Computed values

| crystal | symmetry | case | functional | remark | V/N [Å³ per atom] | measured |
|---|---|---|---|---|---|---|
| SnSi2Ge3 | I-4m2 | - | GGA-PBE | - | 24.4 | - |
| ordered Hf0.2Ti0.8N | R-3m | - | GGA-PBE | - | 10.0 | - |
| ordered In0.5Ga0.5Sb | P3m1 | -2% biaxial strain in the (0001) plane | PBE+D3 | - | 31.5 | - |
| SnTiSi2O8 | C2 | - | MACE-MPA-0+D3(BJ) (machine-learned potential) | doubtful: the cells may differ in a second way, such as a distortion that only some of them made, so their differences needn't come from the stated change | 17.9 | - |
| InBSb2 | P-4m2 | - | GGA-PBE | - | 26.5 | - |
| VTiO4 | I-4m2 | started as I-4m2 | PET-OMat-S (machine-learned potential) | - | 11.6 | - |
| ordered InP0.5As0.5 | P3m1 | - | GGA-PBE | - | 28.2 | - |
| BaCaHf2O6 | P4/mmm | at 6 GPa | GGA-PBE | - | 13.9 | - |
| GeSn2N4 | I-42d | - | r2SCAN+rVV10 | - | 13.2 | - |
| ordered Hf0.5Ti0.5Ge0.5Si0.5O4 | I-4m2 | at 10 GPa | GGA-PBEsol | - | 10.3 | - |
| Sc2SnTe4 | R-3m | - | r2SCAN+rVV10 | - | 30.7 | - |
| Zr3Ge3N8 | R-3m | - | GGA-PBEsol | - | 11.8 | - |
| HfMnSi | Cmcm | - | GGA-PBEsol | - | 14.6 | - |
| rhombohedral barium titanium oxide | - | - | GGA-PBEsol | - | 12.8 | volume = 12.84 Å³/atom (diffraction) |
| SnCuHg2 | Fm-3m | - | GGA-PBEsol | - | 20.7 | - |
| PtBe12 | I4/mmm | +1.5% uniaxial strain along [001] | r²SCAN | - | 8.5 | - |
| AlCu2ScO4 | P2/m | - | GGA-PBE | - | 11.7 | - |
| ordered In0.75Ga0.25N | Cm | - | SevenNet-l3i5+D3(BJ) (machine-learned potential) | - | 14.6 | - |
| nickel monoxide | P63/mmc | - | GGA-PBE | doubtful | 10.8 | NiO (Fm-3m): volume = 9.08 Å³/atom (diffraction) |
| ordered Rb0.5Li0.5O4Br | R3m | - | PBE+D3(BJ) | - | 22.6 | - |
| trigonal Se | P3121 | - | LAK | - | 31.4 | volume = 27.26 Å³/atom (diffraction) |
| Sc2BAlN4 | P4/mmm | - | GGA-PBE | - | 9.8 | - |
| AuLiS | P63/mmc | - | PET-MAD-S 1.6 (machine-learned potential) | - | 18.2 | AuLiS (Fddd): volume = 18.69 Å³/atom (153 K, diffraction) |
| Si2CGe | Cm | -3.6% biaxial strain in the (010) plane | GGA-PBE | - | 14.6 | - |